Calculated properties

optB86b-vdW run on Zr2InC MAX phase (P63/mmc) finished: lattice parameter along the a axis = 3.348 Å, c lattice constant = 14.990 Å; vs experimental value: a = 3.34, c = 14.91 Å (MAX phase)
optB86b-vdW run on CeTe₃ (cerium tritelluride) (Cmcm, #63) finished: lattice parameter along the a axis = 4.409 Å, lattice parameter b = 25.328 Å, c lattice constant = 4.410 Å; vs experimental value: b = 26.02 Å (single crystal, X-ray diffraction, on the paper's own axes)
BLYP run on chalcostibite CuSbS2 (Pnma) finished: lattice parameter along the a axis = 6.330 Å, lattice parameter b = 3.934 Å, c lattice constant = 15.462 Å; vs experimental value: a = 6.021, b = 3.802, c = 14.501 Å (orthorhombic chalcostibite, powder XRD, on the paper's own axes)
HSE06+D3 run on CeVO₄ (cerium orthovanadate) (I4₁/amd, #141) finished: lattice parameter along the a axis = 7.328 Å, c lattice constant = 6.449 Å; vs experimental value: a = 7.383, c = 6.485 Å (zircon)
hybrid DFT (HSE06) run on C15 GdFe₂ (Fd3̄m, #227) finished: lattice parameter along the a axis = 7.541 Å; vs experimental value: a = 7.4 Å (X-ray diffraction)
hybrid DFT (HSE06) run on Ba₂InSbSe₅ (Cmc2₁, #36) finished: lattice parameter along the a axis = 4.292 Å, lattice parameter b = 19.189 Å, c lattice constant = 13.240 Å; vs experimental value: a = 4.305, b = 18.968, c = 13.034 Å (153 K, X-ray diffraction, on the paper's own axes)
DFT (PBEsol) run on Re₃B (Cmcm, #63) finished: lattice parameter along the a axis = 2.881 Å, lattice parameter b = 9.329 Å, c lattice constant = 7.268 Å; vs experimental value: a = 2.89, b = 9.313, c = 7.258 Å (diffraction, on the paper's own axes)
optB88-vdW run on beta-cadmium tellurite (Pnma, #62) finished: lattice parameter along the a axis = 7.478 Å, lattice parameter b = 14.585 Å, c lattice constant = 11.147 Å; vs experimental value: a = 7.458, b = 14.522, c = 11.046 Å (293 K, diffraction, on the paper's own axes)
r2SCAN0 run on fluorite-type terbium dioxide, 4f electrons in the valence finished: lattice parameter along the a axis = 5.198 Å; vs experimental value: a = 5.22 Å (fluorite type)
r2SCAN+rVV10 run on YNiAl (P6̄2m, #189) finished: lattice parameter along the a axis = 6.994 Å, c lattice constant = 3.802 Å; vs experimental value: a = 7.04, c = 3.84 Å (ZrNiAl type)
r2SCAN+rVV10 run on perite (PbBiO₂Cl) finished: lattice parameter along the a axis = 5.619 Å, lattice parameter b = 12.311 Å, c lattice constant = 5.569 Å; vs experimental value: a = 5.627, b = 12.425, c = 5.575 Å (diffraction, on the paper's own axes)
HSEsol run on Ag (Fm-3m) finished: lattice parameter along the a axis = 4.070 Å; vs experimental value: a = 4.07 Å
DFT (PBE) run on Bi6Cu3S10I (Pnma) finished: lattice parameter along the a axis = 17.718 Å, c lattice constant = 27.633 Å; vs experimental value: a = 17.476, b = 4.008, c = 27.391 Å (296 K, diffraction, on the paper's own axes)
r2SCAN+D4 run on Mo₂S₃ (dimolybdenum trisulfide) (P2₁/m, #11) finished: lattice parameter along the a axis = 6.106 Å, lattice parameter b = 3.196 Å, c lattice constant = 8.650 Å, ∠(a, c) = 102.53 °
rVV10 run on foordite tin niobate finished: lattice parameter along the a axis = 17.332 Å, lattice parameter b = 4.939 Å, c lattice constant = 5.656 Å, ∠(a, c) = 91.37 °; vs experimental value: SnNb2O6 (C2/c): a = 17.12 Å (film, 20 nm, X-ray diffraction, on the paper's own axes)
DFT (r2SCAN) run on Pb₄Ga₄GeS₁₂ (P4̄2₁c, #114) finished: lattice parameter along the a axis = 12.782 Å, c lattice constant = 6.210 Å; vs experimental value: a = 12.673, c = 6.128 Å (tetragonal)
r2SCAN+D4 run on RuGa₂ (Fddd, #70) finished: lattice parameter along the a axis = 4.709 Å, lattice parameter b = 8.149 Å, c lattice constant = 8.663 Å; vs experimental value: a = 8.19, c = 8.712 Å (orthorhombic TiSi2 type, ceramic, powder XRD, on the paper's own axes)
vdW-DF2 run on EuIrGe₃ (I4mm, #107) finished: lattice parameter along the a axis = 4.647 Å, c lattice constant = 10.411 Å; vs experimental value: a = 4.43, c = 10.041 Å (tetragonal BaNiSn3-type, powder XRD)
r2SCAN+D3 run on LiZnPO4 (Cc) finished: lattice parameter along the a axis = 17.161 Å, lattice parameter b = 9.676 Å, c lattice constant = 16.943 Å, ∠(a, c) = 111.14 °
OFR2 run on gamma′-tetrairon nitride (Pm3̄m, #221) finished: lattice parameter along the a axis = 3.762 Å; vs experimental value: a = 3.797 Å (γ', 293 K)
revPBE+D3 run on GdRu₂ (P6₃/mmc, #194) finished: lattice parameter along the a axis = 5.210 Å, c lattice constant = 8.816 Å; vs experimental value: a = 5.271, c = 8.904 Å (MgZn2 type)
AM05 run on La₃Se₄ (I4̄3d, #220) finished: lattice parameter along the a axis = 8.962 Å; vs experimental value: a = 9.048 Å (diffraction)
PBE+D3 run on Cr₂N (dichromium nitride) (P3̄1m, #162) finished: lattice parameter along the a axis = 4.735 Å, c lattice constant = 4.385 Å; vs experimental value: a = 4.811, c = 4.477 Å (diffraction)
MS2 run on Be₄B (tetraberyllium boride) (P4/nmm, #129) finished: lattice parameter along the a axis = 3.335 Å, c lattice constant = 6.992 Å; vs experimental value: a = 3.365, c = 7.05 Å (tetragonal)